Calculated properties

[r²SCAN] MgRhAl intermetallic [P-62m]: average volume per atom = 16.1 Å^3/atom
[rVV10] NbOClBr2 [C2]: E_f = -1.76 eV/atom
[r²SCAN] Ir4PtAl5 intermetallic [P4/mmm]: E_f = -1.02 eV/atom
[B3LYP] magnesium cadmium zinc selenide MgCd2Zn3Se6 [P3m1]: calculated Eg (direct) = 2.000 eV
[PET-MAD-S 1.6 (machine-learned potential)] TiRuAl2 intermetallic [F-43m], biaxial ε∥ = +1.2%, (001) plane: average volume per atom = 14.5 Å^3/atom
[HSE12s+SOC] Zr3Pd intermetallic [Pm-3n]: calculated band gap = 0.00 eV
[HISS] Mn2InB2 [Cmmm]: lowest Γ-point phonon frequency excluding acoustic modes (imaginary reported as negative) = 101.8 cm^-1
[EAM (force field)] CuZr2 intermetallic [C2/m]: average volume per atom = 19.8 Å^3/atom [observed: CuZr2 (I4/mmm): volume = 19.33 Å³/atom (diffraction)]
[MACE-MPA-0 (machine-learned potential)] La4SnSe3 [I4/mmm] (remark: without LO-TO splitting): highest optical phonon frequency at Γ = 157 cm^-1
[PBEsol+D3(BJ)] strontium copper silver arsenide Sr3CuAg2As3 [R32], biaxial ε∥ = -3%, (10-10) plane: DOS within ~0.2 eV of EF = 0.176 states/eV per atom
[GGA-PBEsol] Cd2SiTe4 [I-42m]: lowest Γ-point phonon frequency excluding acoustic modes (imaginary reported as negative) = 43.07 cm^-1, direction-averaged optical dielectric constant = 8.786, static refractive index n(0) averaged over directions = 2.964, refractive index difference ne − no = -0.023
[r²SCAN] PdNi2Al intermetallic [P4/mmm], uniaxial [001] strain of -0.5%: DOS within ~0.2 eV of EF = 0.604 states/eV per atom, mean magnitude of the group velocity on the Fermi surface = 3.263 10⁵ m/s, spin polarisation of the electronic states near the Fermi level = -64.91 %, largest single-site spin moment (m_max) = 0.446 Bohr magnetons, strain energy per atom = 0.140 meV per atom, uniaxial stress σ (positive in tension) = -0.758 GPa
[HSE] lithium indium oxide Li5InO4 [C2/m]: calculated band gap = 3.27 eV
[HSE] Zn5S3SeTe [R3m], +3% biaxial strain in (10-10), no Poisson relaxation: calculated band gap = 0.83 eV
[MACE-MPA-0 (machine-learned potential)] barium aluminum selenide BaAl2Se4 [I4/m]: average volume per atom = 29.4 Å^3/atom
[PET-OMat-S (machine-learned potential)] V6Cr3Mo intermetallic [Amm2]: E_f = -0.06 eV/atom